BEEF-vdW run on Ba6Al4(B6O13)(B6O14)(BO3)2 in P-1, triclinic finished: E_form = -2.77 eV per atom
vdW-DF-cx run on ZrGeTe4 in Cmc2_1, orthorhombic finished: atomic volume = 28.7 Å³ per atom; vs experiment: volume = 29.04 Å³/atom (150 K, diffraction)
r2SCANh run on gamma-CsPbI3 in Pnma, orthorhombic, r2SCAN+rVV10 optimized structure finished: theoretical bandgap = 2.50 eV
SCAN run on CuAl2-type Mn2B finished: spin moment at the Mn site = 2.56 Bohr magnetons, spin moment at the B site = 0.00 Bohr magnetons
RPA run on rutile NiF2 in P4_2/mnm, tetragonal, structure optimized with r2SCAN+U finished: energy required to separate the solid into free neutral atoms = 4.03 eV per atom; vs experiment: cohesive energy = 4.26 eV per atom (heats of formation)
vdW-DF-cx run on zircon-type YAsO4 in I41/amd finished: E_form = -2.50 eV per atom
r2SCAN run on zinc-blende BeS in F-43m, cubic finished: theoretical minimum direct band gap = 6.21 eV
optB86b-vdW run on Sm4GaSbS9 in Aea2, orthorhombic finished: atomic volume = 22.6 Å³ per atom; vs experiment: volume = 22.52 Å³/atom (293 K, diffraction)